ordered SnSe0.2S0.8 (C2/m, No. 12); HSE06 hybrid DFT; calculated band gap: 0.0 eV; vs measured: SnSe0.2S0.8 (alloy, orthorhombic, Pnma): smallest direct gap 1.2 eV (film, UV-Vis transmission)
Hf2Au3 (I4/mmm); r2SCAN meta-GGA; mean interband ε2 from 800 to 2500 nm: 26
TlNdP2S7 (P21/c, No. 14); r2SCAN+rVV10; elastic constant (C11): 44.0 GPa; elastic constant (C12): 18.3 GPa; elastic constant (C13): 18.1 GPa; elastic constant (C22): 45.1 GPa; elastic constant (C23): 20.6 GPa; elastic constant (C33): 69.3 GPa
Ca3In12Ga (P4/mmm, No. 123); r2SCAN meta-GGA; permittivity at 633 nm (ε1): -33; permittivity at 633 nm (ε2): 16